DFT results

Calculations on ordered Hf0.5Zr0.5I2 [No. 11] with r²SCAN+rVV10 yield a volume per atom of 32 Å3/atom.
With r²SCAN+rVV10, we obtain for I3 Rh1 [No. 2] a volume per atom of 32 Å3/atom.
Calculations on KF3 [I4/mcm] with vdW-DF3-opt2 yield a volume per atom of 16 Å3/atom.
Calculations on hollandite-type IrO2 with r2SCAN meta-GGA yield a volume per atom of 13 Å3/atom. Measurements on IrO2 (P42/mnm) find a volume of 10.68 Å³/atom (diffraction).